DFT results

| formula | symmetry | system | measured | functional | remark | result |
|---|---|---|---|---|---|---|
| trigonal HfSSe | No. 156 | under uniaxial strain of +3% in the [0001] direction | - | PBE0@PBE | - | calculated band-gap energy 1.9 eV |
| monoclinic SnSi5C6 | No. 5 | - | - | GFN1-xTB (tight binding) | doubtful | electron band mass 0.43 m_0 |
| NaCl-type strontium selenide | - | - | volume = 30.23 Å³/atom (diffraction) | GGA-PBE | - | cell volume per atom 31 A^3/atom |
| orthorhombic W2CrMoO12 | No. 44 | - | - | GGA-PBEsol | - | a-axis length 7.359 angstrom; lattice parameter b 7.385 angstrom; lattice parameter c 8.030 angstrom; crystallographic density D_x 5.385 g/cm³; mean NN distance 1.770 angstrom; shortest center-to-vertex distance in the Mo coordination polyhedron 1.734 angstrom |